Computed values

When Ba (Im-3m) is measured, a = 5.019 Å (cubic). According to vdW-DF2, Ba in No. 229 has a lattice constant a of 5.046 Å.
In the lab, CoTa2O6 (P42/mnm) shows a = 4.73, c = 9.16 Å (trirutile). According to r2SCAN+U, CoTa2O6 in No. 136 has a lattice constant a of 4.749 Å and a lattice constant c of 9.162 Å.
Experiment gives BiCu3O2(SeO3)2Cl (Pmmn) a = 6.354, b = 9.63, c = 7.22 Å (diffraction, on the paper's own axes). At the B3LYP level, francisite (BiCu3O2(SeO3)2Cl) shows a lattice constant a of 6.443 Å, a lattice constant b of 9.772 Å and a lattice constant c of 7.443 Å.
Experimentally, SrCO3 (Pnma) has a = 6.023 Å (powder X-ray diffraction, on the paper's own axes). According to optB86b-vdW, strontianite (SrCO3) in No. 62 has a lattice constant a of 5.961 Å, a lattice constant b of 5.126 Å and a lattice constant c of 8.412 Å.
When Cd2SiO4 (Fddd) is measured, a = 6.011 Å (single crystal, single-crystal X-ray diffraction, on the paper's own axes). According to SCAN, thenardite-type Cd2SiO4 has a lattice constant a of 5.998 Å, a lattice constant b of 9.790 Å and a lattice constant c of 11.858 Å.
Measurements on Cs2NaFeCl6 (Fm-3m) find a = 10.333 Å (X-ray powder diffraction). According to vdW-DF2, elpasolite Cs2NaFeCl6 has a lattice constant a of 10.550 Å.
Measurements on DyAs (Fm-3m) find a = 5.78 Å (NaCl type). According to optB86b-vdW, DyAs in Fm-3m has a lattice constant a of 5.769 Å.
Measurements on Fe2O3 (R-3c) find a = 5.036, c = 13.749 Å (α, hematite). At the BLYP level, α-Fe2O3 in No. 167 shows a lattice constant a of 5.059 Å and a lattice constant c of 14.050 Å.
Measurements on La2O3 (Ia-3) find a = 11.36 Å (cubic). At the r2SCAN0 level, cubic La2O3 shows a lattice constant a of 11.344 Å.
Measurements on RbH2PO4 (I-42d) find a = 7.608, c = 7.298 Å (H2_2). According to MS2, RbH2PO4 in No. 122 has a lattice constant a of 7.585 Å and a lattice constant c of 7.257 Å.
As measured, Ni2B (I4/mcm) has a = 4.991, c = 4.247 Å (XRD). At the MS2 level, Ni2B in No. 140 shows a lattice constant a of 4.914 Å and a lattice constant c of 4.223 Å.
Experimentally, ReCl3 (R-3m) has a = 10.27, c = 20.37 Å. According to RPBE, ReCl3 in No. 166 (remark: it relaxed far from the starting structure) has a lattice constant a of 10.544 Å and a lattice constant c of 26.657 Å.
Experimentally, Na2WO4 (Fd-3m) has a = 9.13 Å (spinel, 298 K). According to vdW-DF-cx, Na2WO4 in Fd-3m has a lattice constant a of 9.165 Å.
Measurements on Ca2Ge (Pnma) find a = 7.734, b = 4.834, c = 9.069 Å (diffraction, on the paper's own axes). At the SCAN level, orthorhombic Ca2Ge shows a lattice constant a of 7.624 Å, a lattice constant b of 4.823 Å and a lattice constant c of 8.976 Å.
In experiments on InCl3 (C2/m), a = 6.415, b = 11.09, c = 6.292 Å (229.99 K, X-ray diffraction, on the paper's own axes). At the r2SCAN+D4 level, InCl3 in No. 12 shows a lattice constant a of 6.442 Å, a lattice constant b of 11.142 Å, a lattice constant c of 6.351 Å and a cell angle β of 109.32 degrees.
Experiment gives V2C (Pbcn) a = 4.567, b = 5.744, c = 5.026 Å (diffraction, on the paper's own axes). According to RPBE, V2C in No. 60 has a lattice constant a of 4.576 Å, a lattice constant b of 5.765 Å and a lattice constant c of 5.059 Å.